{"formula": "Fe2SbAsS2", "sg": "Pc", "xc": "DFT-PBE", "G_VRH [GPa]": 100.9, "modulus of elasticity (Hill average) [GPa]": 239.7, "VRH Poisson's ratio": 0.188, "longitudinal wave velocity of the polycrystalline aggregate [km s⁻¹]": 6.322, "transverse acoustic velocity vT in polycrystalline form [km s⁻¹]": 3.920}
{"formula": "V2NbWO8", "sg": "Imm2", "xc": "PET-OMat-S (machine-learned potential)", "remark": "doubtful: it relaxed to a cell whose proportions differ from the given one's by over 8%", "G_VRH [GPa]": 82.31, "modulus of elasticity (Hill average) [GPa]": 217.2, "ω_max(Γ) of the simulation cell [cm^-1]": 789.4}
{"formula": "Zr3WTiC5", "sg": "R3m", "xc": "SevenNet-l3i5 (machine-learned potential)", "G_VRH [GPa]": 146.1, "modulus of elasticity (Hill average) [GPa]": 368.3, "elastic stiffness coefficient c11 [GPa]": 445.0, "elastic stiffness coefficient c12 [GPa]": 153.2, "elastic stiffness coefficient c13 [GPa]": 178.2, "elastic stiffness coefficient c33 [GPa]": 400.5}
{"formula": "zinc-blende InN", "xc": "GFN1-xTB (tight binding)", "G_VRH [GPa]": 30.63, "modulus of elasticity (Hill average) [GPa]": 81.21, "elastic stiffness coefficient c11 [GPa]": 110.5, "elastic stiffness coefficient c12 [GPa]": 61.13, "elastic stiffness coefficient c44 [GPa]": 35.41, "VRH Poisson's ratio": 0.326}
{"formula": "Cs4I3Br", "sg": "Pm-3m", "xc": "DFT-PBEsol", "G_VRH [GPa]": 4.68, "modulus of elasticity (Hill average) [GPa]": 12.22, "CsI–CsBr mixing energy (Fm-3m endmembers as reference) [meV/atom]": 10.31, "VRH Poisson's ratio": 0.306, "longitudinal wave velocity of the polycrystalline aggregate [km s⁻¹]": 2.092, "transverse acoustic velocity vT in polycrystalline form [km s⁻¹]": 1.106}
{"formula": "W", "experiment": "shear modulus 150 GPa (soft), Young's modulus 390 GPa (fiber), C11 501 GPa (cubic, single crystal, 293 K), C12 198 GPa (bcc), C44 160.72 GPa (bcc, single crystal, 300 K, adiabatic)", "xc": "EAM (force field)", "G_VRH [GPa]": 158.5, "modulus of elasticity (Hill average) [GPa]": 405.9, "elastic stiffness coefficient c11 [GPa]": 514.8, "elastic stiffness coefficient c12 [GPa]": 204.8, "elastic stiffness coefficient c44 [GPa]": 160.9}
{"formula": "TaNbAsP", "sg": "Cm", "xc": "PET-OMAD-S (machine-learned potential)", "G_VRH [GPa]": 92.31, "modulus of elasticity (Hill average) [GPa]": 235.9, "VRH Poisson's ratio": 0.278}
{"formula": "Ba2BiSbO4Cl2", "sg": "Amm2", "xc": "MACE-MPA-0 (machine-learned potential)", "G_VRH [GPa]": 16.59, "modulus of elasticity (Hill average) [GPa]": 43.06, "ω_max(Γ) of the simulation cell [cm^-1]": 555.9, "BaSbO2Cl–BaBiO2Cl mixing energy (Cmcm endmembers as reference) [meV/atom]": 2.004, "VRH Poisson's ratio": 0.298, "longitudinal wave velocity of the polycrystalline aggregate [km s⁻¹]": 3.264}
{"formula": "BaCd3O4", "sg": "Pm-3m", "xc": "MACE-MPA-0 (machine-learned potential)", "G_VRH [GPa]": 48.31, "modulus of elasticity (Hill average) [GPa]": 126.2, "VRH Poisson's ratio": 0.306, "longitudinal wave velocity of the polycrystalline aggregate [km s⁻¹]": 4.954, "transverse acoustic velocity vT in polycrystalline form [km s⁻¹]": 2.617, "θD from elastic constants [K]": 346.8}
{"formula": "Cs2Zn2B2AsP3O16", "sg": "P1", "xc": "MACE-MPA-0 (machine-learned potential)", "G_VRH [GPa]": 15.11, "modulus of elasticity (Hill average) [GPa]": 37.61, "ω_max(Γ) of the simulation cell [cm^-1]": 1113, "CsZnBP2O8–CsZnBAs2O8 mixing energy (P-1 endmembers as reference) [meV/atom]": 1.519, "VRH Poisson's ratio": 0.244, "longitudinal wave velocity of the polycrystalline aggregate [km s⁻¹]": 3.608}
{"formula": "In2Al3AsSb4", "sg": "R3m", "xc": "MACE-MPA-0 (machine-learned potential)", "G_VRH [GPa]": 21.02, "modulus of elasticity (Hill average) [GPa]": 54.87, "elastic stiffness coefficient c11 [GPa]": 79.16, "elastic stiffness coefficient c12 [GPa]": 32.45, "elastic stiffness coefficient c13 [GPa]": 27.86, "elastic stiffness coefficient c33 [GPa]": 88.24}
{"formula": "Mg2Ag5", "sg": "C2/m", "xc": "MACE-MPA-0 (machine-learned potential)", "G_VRH [GPa]": 24.52, "modulus of elasticity (Hill average) [GPa]": 65.82, "VRH Poisson's ratio": 0.342, "longitudinal wave velocity of the polycrystalline aggregate [km s⁻¹]": 3.651, "transverse acoustic velocity vT in polycrystalline form [km s⁻¹]": 1.788, "θD from elastic constants [K]": 227.3}
{"formula": "BiSbSTe2", "sg": "R3m", "xc": "MACE-MPA-0+D3(BJ) (machine-learned potential)", "G_VRH [GPa]": 17.23, "modulus of elasticity (Hill average) [GPa]": 45.08, "elastic stiffness coefficient c11 [GPa]": 72.80, "elastic stiffness coefficient c12 [GPa]": 32.55, "elastic stiffness coefficient c13 [GPa]": 29.66, "elastic stiffness coefficient c33 [GPa]": 41.04}
{"formula": "GeSn2SiO8", "sg": "Pmmm", "xc": "SevenNet-0 (machine-learned potential)", "G_VRH [GPa]": 107.1, "modulus of elasticity (Hill average) [GPa]": 276.4, "ω_max(Γ) of the simulation cell [cm^-1]": 795.0, "GeSi3O8–GeSn3O8 mixing energy (Pmmm endmembers as reference) [meV/atom]": 56.29}
{"formula": "Co6Cu", "sg": "R-3m", "xc": "EAM (force field)", "G_VRH [GPa]": 60.80, "modulus of elasticity (Hill average) [GPa]": 162.5, "elastic stiffness coefficient c11 [GPa]": 275.7, "elastic stiffness coefficient c12 [GPa]": 123.8, "elastic stiffness coefficient c13 [GPa]": 98.60, "elastic stiffness coefficient c33 [GPa]": 293.8}
{"formula": "α-Sn", "sg": "Fd-3m", "experiment": "C11 69 GPa (cubic, single crystal), C12 29 GPa (diamond), C44 36.2 GPa (gray tin, 300 K); Sn (I41/amd): shear modulus 20.8 GPa (polycrystal, rolled), Young's modulus 55 GPa (polycrystal, rolled), Poisson's ratio 0.36", "xc": "PET-OMAD-S (machine-learned potential)", "G_VRH [GPa]": 18.45, "modulus of elasticity (Hill average) [GPa]": 48.25, "elastic stiffness coefficient c11 [GPa]": 57.78, "elastic stiffness coefficient c12 [GPa]": 33.83, "elastic stiffness coefficient c44 [GPa]": 24.65, "VRH Poisson's ratio": 0.308}
{"formula": "WC-type TaN", "experiment": "TaN (hcp): Young's modulus 575.6 GPa", "xc": "MACE-MPA-0 (machine-learned potential)", "G_VRH [GPa]": 163.0, "modulus of elasticity (Hill average) [GPa]": 431.0, "elastic stiffness coefficient c11 [GPa]": 680.0, "elastic stiffness coefficient c12 [GPa]": 298.8, "elastic stiffness coefficient c13 [GPa]": 234.9, "elastic stiffness coefficient c33 [GPa]": 740.9}
{"formula": "Sb4As2PNF2", "sg": "Cm", "xc": "PET-MAD-S 1.6 (machine-learned potential)", "G_VRH [GPa]": 12.94, "modulus of elasticity (Hill average) [GPa]": 31.46, "ω_max(Γ) of the simulation cell [cm^-1]": 561.8}
{"formula": "InGa3Sb4", "sg": "P-43m", "xc": "WC", "G_VRH [GPa]": 25.72, "modulus of elasticity (Hill average) [GPa]": 65.73, "ω_max(Γ) of the simulation cell [cm^-1]": 212.8, "InSb–GaSb mixing energy (F-43m endmembers as reference) [meV/atom]": 12.22, "VRH Poisson's ratio": 0.278, "Vickers hardness (empirical model) [GPa]": 3.884}
{"formula": "ZnCd3Se4", "sg": "I-42m", "xc": "PBE+D3(BJ)", "G_VRH [GPa]": 15.60, "modulus of elasticity (Hill average) [GPa]": 40.32}
{"formula": "MgZnSn2O6", "sg": "R3", "xc": "MACE-MPA-0 (machine-learned potential)", "G_VRH [GPa]": 57.74, "modulus of elasticity (Hill average) [GPa]": 153.2, "ω_max(Γ) of the simulation cell [cm^-1]": 595.9, "ZnSnO3–MgSnO3 mixing energy (R-3 endmembers as reference) [meV/atom]": -1.925}
{"formula": "AuSbTe2", "sg": "R3m", "xc": "PET-OMAD-S (machine-learned potential)", "G_VRH [GPa]": 17.96, "modulus of elasticity (Hill average) [GPa]": 49.32, "elastic stiffness coefficient c11 [GPa]": 87.45, "elastic stiffness coefficient c12 [GPa]": 46.15, "elastic stiffness coefficient c13 [GPa]": 58.46, "elastic stiffness coefficient c33 [GPa]": 83.84}
{"formula": "HfNb2C3", "sg": "C2/m", "xc": "PET-OMAD-S (machine-learned potential)", "G_VRH [GPa]": 154.0, "modulus of elasticity (Hill average) [GPa]": 386.1}
{"formula": "GaAlGeO5", "sg": "Pc", "xc": "MACE-MPA-0 (machine-learned potential)", "G_VRH [GPa]": 63.88, "modulus of elasticity (Hill average) [GPa]": 161.9}
{"formula": "SnSi2GeO8", "sg": "P1", "xc": "DFT-PBEsol", "G_VRH [GPa]": 21.28, "modulus of elasticity (Hill average) [GPa]": 40.68, "ω_max(Γ) of the simulation cell [cm^-1]": 1127, "SnSi3O8–SnGe3O8 mixing energy (C2 endmembers as reference) [meV/atom]": 2.791}
{"formula": "Zn3CdHg2S6", "sg": "P1", "xc": "Stillinger-Weber (force field)", "G_VRH [GPa]": 25.13, "modulus of elasticity (Hill average) [GPa]": 67.38, "ω_max(Γ) of the simulation cell [cm^-1]": 449.6, "ZnHgS2–ZnCdS2 mixing energy (Cm endmembers as reference) [meV/atom]": -0.041, "VRH Poisson's ratio": 0.341, "longitudinal wave velocity of the polycrystalline aggregate [km s⁻¹]": 4.309}
{"formula": "Cu2InGaO4", "sg": "P-3m1", "xc": "DFT-PBE", "G_VRH [GPa]": 41.74, "modulus of elasticity (Hill average) [GPa]": 113.1, "elastic stiffness coefficient c11 [GPa]": 170.6, "elastic stiffness coefficient c12 [GPa]": 78.71, "elastic stiffness coefficient c13 [GPa]": 95.55, "elastic stiffness coefficient c33 [GPa]": 368.8}
{"formula": "InAl2Ga3N6", "sg": "P1", "xc": "PET-MAD-S 1.6+D3(BJ) (machine-learned potential)", "G_VRH [GPa]": 105.8, "modulus of elasticity (Hill average) [GPa]": 267.9, "ω_max(Γ) of the simulation cell [cm^-1]": 739.9, "InGa5N6–InAl5N6 mixing energy (R3 endmembers as reference) [meV/atom]": 1.123, "VRH Poisson's ratio": 0.265, "Vickers hardness (empirical model) [GPa]": 15.98}
{"formula": "zinc-blende ZnO", "experiment": "ZnO (P63mc): shear modulus 44.3 GPa, Young's modulus 127 GPa (ceramic, 298 K, extrapolated to zero porosity)", "xc": "BLYP", "remark": "doubtful: the differences between the cells may be largely numerical noise or rounding", "G_VRH [GPa]": 51.30, "modulus of elasticity (Hill average) [GPa]": 137.0, "elastic stiffness coefficient c11 [GPa]": 176.8, "elastic stiffness coefficient c12 [GPa]": 119.7, "elastic stiffness coefficient c44 [GPa]": 75.87}
{"formula": "Al5PAs3Sb", "sg": "R3m", "xc": "PET-MAD-S 1.6+D3(BJ) (machine-learned potential)", "G_VRH [GPa]": 37.56, "modulus of elasticity (Hill average) [GPa]": 95.06, "elastic stiffness coefficient c11 [GPa]": 122.2, "elastic stiffness coefficient c12 [GPa]": 42.39, "elastic stiffness coefficient c13 [GPa]": 35.06, "elastic stiffness coefficient c33 [GPa]": 139.0}
{"formula": "Cd2GeSiO6", "sg": "P2_1/c", "xc": "MACE-MPA-0 (machine-learned potential)", "G_VRH [GPa]": 103.8, "modulus of elasticity (Hill average) [GPa]": 265.1, "ω_max(Γ) of the simulation cell [cm^-1]": 723.7, "VRH Poisson's ratio": 0.278, "longitudinal wave velocity of the polycrystalline aggregate [km s⁻¹]": 6.983, "transverse acoustic velocity vT in polycrystalline form [km s⁻¹]": 3.874}
{"formula": "Sc2InGaO6", "sg": "R3", "xc": "MACE-MPA-0 (machine-learned potential)", "G_VRH [GPa]": 70.91, "modulus of elasticity (Hill average) [GPa]": 185.6, "ω_max(Γ) of the simulation cell [cm^-1]": 612.4, "ScInO3–ScGaO3 mixing energy (R32 endmembers as reference) [meV/atom]": 1.274, "VRH Poisson's ratio": 0.309, "longitudinal wave velocity of the polycrystalline aggregate [km s⁻¹]": 7.006}